Formula, Space group, System, Method, Remark, Result, observed
RhF3, Fd-3m, -, PBE0-1/3, -, calculated maximum gap around the Fermi energy 5.087 eV; calculated HOMO-LUMO energy gap ΔEHL 5.087 eV, -
TiSn3SSe7, P3m1, -, HSEsol, -, calculated maximum gap around the Fermi energy 0.706 eV; calculated HOMO-LUMO energy gap ΔEHL 0.706 eV, -
BaYSe2F, P4/mmm, "neutral O interstitial, 30-atom cell", HSE06 hybrid DFT, -, calculated maximum gap around the Fermi energy 2.607 eV; calculated HOMO-LUMO energy gap ΔEHL 2.607 eV, -
HfO2, Pca21, "Pb substituting for Hf, 12.5% Pb", HSE06 hybrid DFT, -, calculated maximum gap around the Fermi energy 4.010 eV; calculated HOMO-LUMO energy gap ΔEHL 4.010 eV, undoped HfO2 (phase not stated): band gap = 5.6 eV
KVCl6, F-43m, -, DFT (PBEsol), -, calculated maximum gap around the Fermi energy 0.712 eV; calculated HOMO-LUMO energy gap ΔEHL 0.712 eV, -
Cd3Zn3S4Te2, Cm, -, LMBJ, -, calculated maximum gap around the Fermi energy 1.693 eV; calculated HOMO-LUMO energy gap ΔEHL 1.693 eV, -
In2Ga4P5Sb, Cm, "Sn at the Ga position (Sn_Ga) (site 4 of 4), 1 in 12", TASK, -, calculated maximum gap around the Fermi energy 1.121 eV; calculated HOMO-LUMO energy gap ΔEHL 0.000 eV, -
KAg2SbSe4, I-42m, "neutral K vacancy (V_K), 32-atom cell", HSE06 hybrid DFT, doubtful: the result may have an error that comes from the set-up or the analysis, calculated maximum gap around the Fermi energy 0.842 eV, -
La2GaN3, C2/c, "Zn at the Ga position (Zn_Ga), 1 in 4", vdW-DF2, "doubtful: the moment doesn't fit the electron count, so bands are partly filled on this k-mesh", calculated maximum gap around the Fermi energy 1.667 eV; calculated HOMO-LUMO energy gap ΔEHL 0.000 eV, -
In3Ga4P5As2, R3m, -, HSE06 hybrid DFT, -, calculated maximum gap around the Fermi energy 1.087 eV; calculated HOMO-LUMO energy gap ΔEHL 1.087 eV, -
M-YTaO4, -, "C at the O position (C_O) (3-fold site), 12.5% C", HSEsol, -, calculated maximum gap around the Fermi energy 2.024 eV; calculated HOMO-LUMO energy gap ΔEHL 2.024 eV; net spin magnetic moment per cell 2 μB; max. atomic spin moment ms 1.044 μB, undoped YTaO4 (C2/c): band gap = 5.0 eV (transmittance)
Ga3AlAs4, P3m1, -, HSE06 hybrid DFT, -, calculated maximum gap around the Fermi energy 1.484 eV; calculated HOMO-LUMO energy gap ΔEHL 1.484 eV, "Ga0.75Al0.25As (alloy, F-43m): band gap = 1.81 eV (film, 300 K, direct, reflectivity)"
Ba2TiSnO6, Fm-3m, "Se at the O position (Se_O), 1 in 24", r2SCAN meta-GGA, -, calculated maximum gap around the Fermi energy 2.595 eV; calculated HOMO-LUMO energy gap ΔEHL 2.595 eV, -
monoclinic ZrO2, -, "Ge at the O position (Ge_O) (3-fold site), 1 in 16", AM05, -, calculated maximum gap around the Fermi energy 1.742 eV; calculated HOMO-LUMO energy gap ΔEHL 0.893 eV, undoped ZrO2 (P21/c): band gap = 5.5 eV
CdZn2O3, Pm, "N at the O position (N_O) (site 4 of 6), 16.7% N", HSE06 hybrid DFT, -, calculated maximum gap around the Fermi energy 0.234 eV; calculated HOMO-LUMO energy gap ΔEHL 0.000 eV, -
wurtzite InP, P63mc, -, DD-r2SCANH, -, calculated maximum gap around the Fermi energy 1.567 eV; calculated HOMO-LUMO energy gap ΔEHL 1.567 eV, "InP (P63mc): band gap = 1.42 eV (nanostructure, 300 K, photoluminescence)"
Ba3Cr2S6, R-3c, "neutral Cr vacancy (V_Cr) (site 2 of 2), 44-atom cell", DD-RSH-CAM, not the ground state, calculated maximum gap around the Fermi energy 1.771 eV; net spin magnetic moment per cell 18 μB; max. atomic spin moment ms 3.217 μB, -
Al6NP4As, Pm, "neutral Al vacancy (site 4 of 6), 48-atom cell", HSE06 hybrid DFT, "doubtful: the moment doesn't fit the electron count, so bands are partly filled on this k-mesh", calculated maximum gap around the Fermi energy 0.262 eV; calculated HOMO-LUMO energy gap ΔEHL 0.000 eV; net spin magnetic moment per cell 1.25 μB; max. atomic spin moment ms 0.381 μB, -
stannite-type Cu2ZnSnSe4, -, "Mn at the Cu position (Mn_Cu), 1 in 8", HSE06 hybrid DFT, "doubtful: the moment doesn't fit the electron count, so bands are partly filled on this k-mesh", calculated maximum gap around the Fermi energy 0.419 eV; calculated HOMO-LUMO energy gap ΔEHL 0.000 eV; net spin magnetic moment per cell 4.75 μB; max. atomic spin moment ms 4.489 μB, undoped Cu2ZnSnSe4 (kesterite): band gap = 1.0 eV (direct)
Zn3S2Te, P63mc, "Sb at the Te position (Sb_Te), 1 in 6", HSE06 hybrid DFT, "doubtful: the k-mesh, or the interpolation on it, may be too coarse", calculated maximum gap around the Fermi energy 0.556 eV, -
VNbW2O10, P4mm, "neutral O vacancy (Vac_O) (next to 1 Nb), 28-atom cell", HSE06 hybrid DFT, doubtful, calculated maximum gap around the Fermi energy 1.849 eV; net spin magnetic moment per cell 2 μB, -
CdAs2, I4122, "Sb substituting for As, 1 in 16", HLE17, -, calculated maximum gap around the Fermi energy 0.520 eV; calculated HOMO-LUMO energy gap ΔEHL 0.520 eV, "undoped CdAs2 (I4122): band gap = 1.0 eV (approximate value, crystalline)"
CN, Pnnm, -, M06-SX, -, calculated maximum gap around the Fermi energy 5.732 eV; calculated HOMO-LUMO energy gap ΔEHL 5.732 eV, -
In2SiO5, P-1, "Mg at the In position (Mg_In) (site 4 of 4), 1 in 8", DD-PBE0, -, calculated maximum gap around the Fermi energy 3.933 eV; calculated HOMO-LUMO energy gap ΔEHL 1.253 eV; net spin magnetic moment per cell 1 μB; max. atomic spin moment ms 0.582 μB, -
ordered Ga0.5Al0.5As0.5Sb0.5, Cm, "Zn at the Ga position (Zn_Ga) (site 1 of 3), 1 in 9", HSE06 hybrid DFT, "doubtful: the k-mesh, or the interpolation on it, may be too coarse", calculated maximum gap around the Fermi energy 1.097 eV, -
wurtzite-stannite Cu2MnSiSe4, -, "Bi at the Si position (Bi_Si), 1 in 4", TM, -, calculated maximum gap around the Fermi energy 0.592 eV; calculated HOMO-LUMO energy gap ΔEHL 0.000 eV, -
Li2MoOF5, Cm, "neutral Cu in an interstitial position (Cu_i), 27-atom cell", revM11, doubtful, calculated maximum gap around the Fermi energy 6.719 eV, -
Mg3NiO4, Pm-3m, "Pd at the Ni position (Pd_Ni), 1 in 8", r2SCAN meta-GGA, -, calculated maximum gap around the Fermi energy 1.532 eV; calculated HOMO-LUMO energy gap ΔEHL 1.532 eV, -
CsCdZn3As3, Pmm2, "neutral As vacancy (V_As) (next to 2 Cd and 2 Zn), 32-atom cell", TM, "doubtful: the moment doesn't fit the electron count, so bands are partly filled on this k-mesh", calculated maximum gap around the Fermi energy 0.228 eV; calculated HOMO-LUMO energy gap ΔEHL 0.000 eV, -
huntite CaMg3C4O12, -, -, r2SCAN+rVV10, -, calculated maximum gap around the Fermi energy 5.630 eV; calculated HOMO-LUMO energy gap ΔEHL 5.630 eV, -
alpha-Y2NCl3, -, -, HSE06 hybrid DFT, -, calculated maximum gap around the Fermi energy 4.889 eV; calculated HOMO-LUMO energy gap ΔEHL 4.889 eV, -
ordered BeS0.5Se0.5, P-4m2, -, HSE12, -, calculated maximum gap around the Fermi energy 3.717 eV; calculated HOMO-LUMO energy gap ΔEHL 3.717 eV, -